Simulation summary

Experimentally, unstrained Mn2CoGe (F-43m) has a saturation moment per atom of 0.7475 μB (polycrystal, 5 K, SQUID). WC predicts that Hg2CuTi-type Mn₂CoGe (-2.25% biaxial strain in the (001) plane, other dimensions held) has a net magnetic moment of 0.8 μB per atom.
DFT-r2SCAN predicts that Gd₂NBi (#129) has a net magnetic moment of 3.5 μB per atom.
DFT-PBEsol predicts that WCrSi₄C₆ (#156) (+1.6% biaxial strain in the (0001) plane) has a net magnetic moment of 0.2 μB per atom.
DFT-r2SCAN predicts that KNiRhCl₆ (#163) has a net magnetic moment of 0.2 μB per atom.
Measurements on unstrained Co (close-packed cubic, Fm-3m) find a saturation moment per atom of 1.7 μB. DFT-r2SCAN gives Co (#225) (-3% uniaxial strain along [001], other dimensions held) a net magnetic moment of 1.8 μB per atom.
DFT-r2SCAN gives Co₅Si₆ (#71) a net magnetic moment of 0.3 μB per atom.
rVV10 gives Ru₂CoPt₄Cu (#123) a net magnetic moment of 0.6 μB per atom.
HISS predicts that NaCrHfTe4 (Cm) (spins alternating (010) planes) has a net magnetic moment of 0.0 μB per atom.
DFT-PBEsol gives AuCu3-type PuAl₃ (+1.5% biaxial strain in the (001) plane) a net magnetic moment of 0.0 μB per atom.
DFT-HSE06 predicts that AlCuF₆ (#148) has a net magnetic moment of 0.2 μB per atom.
DFT-HSE06 gives TaMn₄Al₃ (#123) a net magnetic moment of 1.7 μB per atom.
DFT-PBEsol predicts that Ta₂Ir₅Mn (#38) has a net magnetic moment of 0.3 μB per atom.
DFT-HSE06 predicts that MnAl2TiO6 (R3) (+1% biaxial strain in the (0001) plane) (remark: not the ground state) has a net magnetic moment of 0.5 μB per atom.
DFT-r2SCAN predicts that Ti₂Cr₂CN₃ (#35) (+1.5% uniaxial strain along [001]) has a net magnetic moment of 0.0 μB per atom.
DFT-HSE06 predicts that Ti4CoCu8Al3 (P4/mmm) (+0.8% biaxial strain in the (001) plane) (remark: doubtful: the cells may be in different spin or electronic states, so their differences needn't come from the stated change) has a net magnetic moment of 0.4 μB per atom.
DFT (LDA) predicts that VNi₇ (#225) (+3% biaxial strain in the (001) plane) has a net magnetic moment of 0.1 μB per atom.
DFT (LDA) predicts that Ti2Cu6B (Fm-3m) (on the lattice of Ti2Ir6B) has a net magnetic moment of 0.2 μB per atom.
Measurements on Fe3Pt (Pm-3m) find a saturation moment per atom of 2.2 μB (Cu3Au (L1_2) type, ordered, extrapolated to 0 K, magnetization). DFT (LDA) predicts that L12-ordered Fe₃Pt has a net magnetic moment of 2.0 μB per atom.
Experiment gives UCoGe (orthorhombic TiNiSi-type, Pnma) a saturation moment per atom of 0.02333 μB (2 K, magnetization). DFT-PBEsol gives UCoGe (#194) a net magnetic moment of 0.5 μB per atom.
DFT-PBEsol predicts that MnCoNi6 (Pmm2) (-0.75% uniaxial strain along [001]) has a net magnetic moment of 1.0 μB per atom.
DFT (LDA) predicts that MnIr3O8 (R-3m) has a net magnetic moment of 0.2 μB per atom.
DFT-PBEsol gives UWB₄ (#65) (+3% biaxial strain in the (001) plane) (remark: doubtful) a net magnetic moment of 0.0 μB per atom.
TM gives FeRh₃ (#194) (on the lattice of NbRh3) a net magnetic moment of 1.0 μB per atom.
DFT (LDA) gives CdMnTe₂ (#8) (-2% biaxial strain in the (001) plane) a net magnetic moment of 0.0 μB per atom.